First-principles data

| crystal | symmetry | system | theory | remark | calculated energy gap [eV] | measured |
|---|---|---|---|---|---|---|
| cubic ZrO2 | Fm-3m | - | r2SCAN0 | - | 6.18 | band gap = 5.8 eV (cubic fluorite, indirect) |
| CsCl-type CsI | Pm-3m | - | HSE06, corrected for spin-orbit coupling | - | 4.46 | optical gap = 5.88 eV (9 K, three-photon spectroscopy) |
| Li2SO4·H2O | P21 | on the r2SCAN structure | HSE06 with spin-orbit coupling | - | 7.70 | - |
| K$_3$B$_6$O$_{10}$Br | R3m | - | revPBE | - | 5.37 | - |
| Hg$_6$Cs$_2$S$_7$ | P4$_2$nm | - | HSE06 | - | 1.43 | band gap = 1.63 eV (tetragonal) |
| orthorhombic CsPbBr3 | Pnma | - | optB86b-vdW | it relaxed far from the starting structure | 2.06 | - |
| SnGa$_4$Ba$_4$Se$_{12}$ | P$\bar{4}$2$_1$c | structure relaxed with r2SCAN+rVV10 | GLLB-SC | - | 2.77 | band gap = 2.16 eV (tetragonal) |
| spinel cadmium ferrite | - | - | RPBE | - | 0.65 | band gap = 2.3 eV (n-type electrode) |